Computed values

When BaHg₂P₂ (space group P3̄m1) (on the lattice of RaHg2P2) is calculated with hybrid DFT (HSE06), the density of states N(E) averaged over approximately EF ± 0.2 eV is 0.031 states/eV per atom.

We ran optB86b-vdW on V₄WC₄N (space group R3̄m) and found that its density of states N(E) averaged over approximately EF ± 0.2 eV is 0.530 states/eV per atom.

We ran DFT (r2SCAN) on CaAl₂Sb (space group P4/mmm) (on the lattice of CaIn2Sb) and found that its density of states N(E) averaged over approximately EF ± 0.2 eV is 0.445 states/eV per atom.

We ran DFT (r2SCAN) on CaYZn₂Ga₄ (space group Amm2) and found that its density of states N(E) averaged over approximately EF ± 0.2 eV is 0.324 states/eV per atom.

When Zr₂Ta₃Cr (space group R3̄m) is calculated with OFR2, the density of states N(E) averaged over approximately EF ± 0.2 eV is 1.495 states/eV per atom.

When CdZr₃S (space group Cmcm) is calculated with TM, the density of states N(E) averaged over approximately EF ± 0.2 eV is 0.902 states/eV per atom.

We ran DFT (r2SCAN) on MgTiRh₄Zn₂ (space group P4/mmm) and found that its density of states N(E) averaged over approximately EF ± 0.2 eV is 0.354 states/eV per atom.

We ran DFT (PBEsol) on ZrIr₂Au (space group P4/mmm) (-2% uniaxial strain along [001]) and found that its density of states N(E) averaged over approximately EF ± 0.2 eV is 0.713 states/eV per atom, its average vF is 3.610 10⁵ m/s, its elastic strain energy is 4.759 meV atom⁻¹ and its uniaxial stress σ (positive in tension) is -4.827 GPa.

When CrCo2Ge (space group P4/mmm) (at 6 GPa) is calculated with WC, the density of states N(E) averaged over approximately EF ± 0.2 eV is 0.479 states/eV per atom, the average vF is 2.519 10⁵ m/s, the spin polarisation near the Fermi level is 88.92 % and the maximum site-projected spin moment is 1.955 μB.

We ran vdW-DF3-opt1 on TaCu (space group Pm3̄m) and found that its density of states N(E) averaged over approximately EF ± 0.2 eV is 0.492 states/eV per atom and its average vF is 3.843 10⁵ m/s.

We ran hybrid DFT (HSE06) on PtNiCuAl (space group Pmmm) and found that its density of states N(E) averaged over approximately EF ± 0.2 eV is 0.222 states/eV per atom and its average vF is 7.159 10⁵ m/s.

We ran hybrid DFT (HSE06) on CuGe (space group Immm) (on the lattice of CuSi) and found that its density of states N(E) averaged over approximately EF ± 0.2 eV is 0.238 states/eV per atom and its average vF is 9.670 10⁵ m/s.

When β-MoB (space group Cmcm) (-0.8% uniaxial strain along [010]) is calculated with AM05 (remark: doubtful: the k-mesh, or the interpolation on it, may be too coarse), the density of states N(E) averaged over approximately EF ± 0.2 eV is 0.453 states/eV per atom and the average vF is 5.688 10⁵ m/s.

We ran MS0 on PoSe₃ (space group Im3̄m) (+1.5% biaxial strain in the (001) plane) and found that its density of states N(E) averaged over approximately EF ± 0.2 eV is 0.576 states/eV per atom, its average vF is 12.47 10⁵ m/s and its mean in-plane stress σ∥ (positive = tensile) is 1.883 GPa.

We ran HISS on Au₅Zn₃ (space group P4/mmm) (at 10 GPa) and found that its density of states N(E) averaged over approximately EF ± 0.2 eV is 0.171 states/eV per atom.

When Co₂TaAl (space group P4/mmm) (on the lattice of Ti2TaAl) is calculated with mBEEF, the density of states N(E) averaged over approximately EF ± 0.2 eV is 0.461 states/eV per atom, the average vF is 3.596 10⁵ m/s, the spin polarisation near the Fermi level is 27.70 % and the maximum site-projected spin moment is 1.463 μB. In the lab, unstrained Co2TaAl (Fm-3m) shows an ordered moment of 0.75 μB (for Co).

We ran LAK on HfPdBi (space group P6̄2m) and found that its density of states N(E) averaged over approximately EF ± 0.2 eV is 0.745 states/eV per atom.

When Ti₂RuSi₂ (space group P4/mbm) (-0.8% uniaxial strain along [100]) is calculated with revTPSS, the density of states N(E) averaged over approximately EF ± 0.2 eV is 0.589 states/eV per atom.

We ran WC on Cd₃SnSe₃Te (space group Amm2) and found that its density of states N(E) averaged over approximately EF ± 0.2 eV is 0.153 states/eV per atom.

When SrAu₂Ga₂ (space group Fddd) is calculated with HSEsol, the density of states N(E) averaged over approximately EF ± 0.2 eV is 0.406 states/eV per atom.

We ran TPSS on VNbWRu3 (space group P4mm) (+1.6% biaxial strain in the (001) plane) and found that its density of states N(E) averaged over approximately EF ± 0.2 eV is 0.940 states/eV per atom.

We ran WC on Mn₂Co₅Pt (space group P4mm) and found that its density of states N(E) averaged over approximately EF ± 0.2 eV is 1.008 states/eV per atom, its spin polarisation near the Fermi level is -24.26 % and its maximum site-projected spin moment is 3.398 μB.

When Sr₂Pd₃AgBi₄ (space group P4̄m2) is calculated with DFT (PBEsol), the density of states N(E) averaged over approximately EF ± 0.2 eV is 0.415 states/eV per atom.

When A15 Nb₃Si (space group Pm3̄n) (+0.8% uniaxial strain along [001]) is calculated with DFT (PBEsol), the density of states N(E) averaged over approximately EF ± 0.2 eV is 1.315 states/eV per atom, the elastic strain energy is 0.816 meV atom⁻¹ and the uniaxial stress σ (positive in tension) is 2.009 GPa.